crystal & symmetry & case & method & remark & result & measured \\
\hline
GaVO4 & #2 & - & r2SCAN, of the electrons alone, at long wavelengths & - & refractive index 2.486; birefringence δ 0.219 & - \\
Zn3NiTi2O9 & P3c1 & - & r²SCAN & - & magnetic moment per atom 0.0 μB/atom & - \\
CsYTe2 & #166 & temperature: 900, bands: hse06, carriers: holes, doping: 19 & perturbation theory (r2SCAN) & - & ε∞ (AMSET input) 5.8 & - \\
V6IrSi & #115 & - & r²SCAN & - & magnetic moment per atom 0.0 μB/atom & - \\
Lu4HfTi3O14 & Cc & - & r2SCAN+U & - & modulus of elasticity in shear 84.6 GPa; elastic modulus 216 GPa & - \\
Tl4PdI6 (110) & #128 & - & r2SCAN+rVV10 & - & γ_surf 0.2 J m⁻² & - \\
AlAsO4 & P2/c & - & HSE & - & theoretical minimum direct energy gap 4.68 eV & - \\
MgW2O6 & #14 & - & GGA-PBEsol & - & mean atomic volume 11 Å³/atom & - \\
WSI & #216 & - & r²SCAN & - & B0 54 GPa & - \\
Mn4Al3Si5 & P4mm & - & r²SCAN & the magnetic order is undecided & magnetic moment per atom 0.0 μB/atom & - \\
Hg2Ni3TeO8 & #212 & temperature: 300, mass of: Hg, mass: 112.4 & Boltzmann equation in PET-OMat, on a structure that the potential relaxed and DFT didn't, with Hg's mass set to 112.4 & without scattering by spins & b-axis lattice thermal conductivity κ_lat at 300 K with mass substitution on one element (machine-learned interatomic potential, phonon BTE) 1.30 W m⁻¹ K⁻¹; lattice thermal conductivity along the c axis at 300 K (BTE, machine-learning potential) with the atomic mass of one element changed 1.30 W m⁻¹ K⁻¹ & - \\
AgCuAl2Se4 & #121 & - & strained cells' stresses (r2SCAN) & - & longitudinal (P-wave) modulus fed into AMSET 97 GPa & - \\
CdZnGa3As3S2 & #36 & - & r²SCAN & - & ρ 4.97 g/cc; signed distance to the hull of all other phases (positive above) 23 meV atom⁻¹; cohesion energy 3.16 eV per atom & - \\
NaLiZn4In2Te8 & Pm & - & HSE & - & magnetic moment per atom 0.0 μB/atom & - \\
ScSiTe3 & #148 & temperature: 900, bands: hse06, carriers: electrons, doping: 19 & AMSET without the carriers' screening of phonons (r2SCAN's bands fitted to HSE06's, with spin-orbit coupling) & - & Seebeck coefficient calculated with AMSET at 900 K and an electron concentration of 10¹⁹ cm⁻³ -502 μV/K; n-type PF_max at 900 K calculated with AMSET 26.8 μW/(cm K²); peak n-type thermoelectric power factor S²σ at 900 K along the most favorable axis, from AMSET 40.2 μW/(cm K²); AMSET peak σS² along the most favourable axis divided by σS² along the least favourable axis at equal n-type doping and 900 K 1000; maximum n-type thermoelectric figure of merit at 900 K for an assumed κL 1.30 & - \\
PbO2 & I4/m & - & r²SCAN & - & mean atomic volume 18 Å³/atom & PbO2 (P42/mnm): volume 13.87 Å³/atom (diffraction) \\
NaBa2CaHf3TaO12 & P1 & temperature: 300 & r²SCAN & - & κL along c at 300 K (r2SCAN-BTE) 1.84 W m⁻¹ K⁻¹ & - \\
BaCu2O4 & #69 & temperature: 300 & r2SCAN+U & - & maximum directional κL at 300 K from the r2SCAN+U phonon Boltzmann transport equation 31.87 W m⁻¹ K⁻¹; average lattice thermal conductivity of the isotopically pure crystal at 300 K (BTE, r2SCAN+U) 14.20 W m⁻¹ K⁻¹; four-phonon contribution to the total scattering rate of heat-carrying phonons at 300 K (BTE, r2SCAN+U) 10.8 %; r2SCAN+U BTE phonon MFP at 50% thermal conductivity accumulation at 300 K 17.7 nm; a-axis lattice thermal conductivity κ_lat at 300 K (r2SCAN+U, phonon BTE) 31.87 W m⁻¹ K⁻¹; κ_lat,b (300 K, BTE, r²SCAN+U) 4.05 W m⁻¹ K⁻¹ & - \\
Sc4ON3 & #221 & - & r²SCAN & - & magnetic moment per atom 0.0 μB/atom & - \\
Dy2MgSi2 & #127 & - & r²SCAN & - & ρ 6.25 g/cc; signed distance to the hull of all other phases (positive above) -53 meV atom⁻¹; density of states at the Fermi level 0.29 per eV per atom & - \\
K2MnV2O7 & #113 & - & r2SCAN+U & - & B0 39 GPa & - \\
Ni2InO4 & #166 & - & HSE & - & E_form -1.3 eV per atom & - \\
TiNbS4 & P63/mmc & - & r2SCAN+rVV10 & - & E_form -1.4 eV per atom & - \\
Ca2BiNbO6 & P21/c & - & r²SCAN & - & B0 139 GPa & - \\